Simulation summary

MnNbS₄ (P2/m)
functional: rev-vdW-DF2
V/N: 18.5 A^3/atom

C₁₂H₁₆Cl₂AuN₄O₂ (P1̄), P = 4 GPa
functional: r2SCAN+D3(BJ)
a: 3.442 Å
cell length b: 7.575 Å
cell length c: 12.12 Å
D_calc: 2.750 g/cm³
average nearest-neighbor distance: 1.238 Å
minimum distance from Cl to its nearest neighbors: 2.500 Å

TaNiGa (Cmcm), (010) in-plane biaxial strain of -3%
functional: r2SCAN
longest Ta–X distance (X = first-shell neighbor): 2.943 Å
strain along the (010) plane normal: 4.272 %

Ga₂Al₄As₃Sb₃ (P3m1)
functional: PET-OMAD-S+D3(BJ) (machine-learned potential)
softest optical mode frequency at q = 0 (negative if unstable): 32.65 cm^-1

Mo₅Al₂C₂N (R3̄m), P = 10 GPa
functional: r2SCAN
electronic DOS in a window of about ±0.2 eV centered on the Fermi energy: 0.868 states/eV per atom

PbS (I4/mmm)
functional: LDA
V/N: 24.5 A^3/atom
experiment: PbS (Fm-3m): volume 26.15 Å³/atom (diffraction)

HfIr₅Al₄ (P4/mmm), +1.5% axial strain in the [001] direction
functional: mBEEF
theoretical E_g: 0.00 eV

Zr₂CoPtCu₂In₂ (P4̄m2), lattice fixed to that of Zr₂CoPtCu₂Al₂
functional: PBEsol+SOC
electronic DOS in a window of about ±0.2 eV centered on the Fermi energy: 0.648 states/eV per atom

Pt₆Mn₅Cu (C2/m)
functional: MACE-MPA-0 (machine-learned potential)
remark: not the ground state
polycrystalline shear modulus in the Voigt-Reuss-Hill approximation: 60.03 GPa
E_Hill: 160.2 GPa
Poisson's ratio (Voigt–Reuss–Hill average): 0.334
polycrystalline longitudinal sound velocity: 4.162 km/s
transverse sound velocity v_t of the polycrystalline aggregate: 2.077 km/s
Debye temperature (elastic): 281.3 K

FeNiCu₂ (P4mm)
functional: optPBE-vdW
heat of formation: 0.03 eV per atom

SrFeBi₂O₆ (R3), magnetic configuration: parallel
functional: r2SCAN
largest local magnetic moment (spin contribution): 4.000 μB

CsRbCa₂P₂ (P4mm)
functional: PET-OMat-S (machine-learned potential)
elastic constant C44: 5.94 GPa
Poisson's ratio (Voigt–Reuss–Hill average): 0.290
polycrystalline longitudinal sound velocity: 3.546 km/s
transverse sound velocity v_t of the polycrystalline aggregate: 1.928 km/s
Debye temperature (elastic): 196.7 K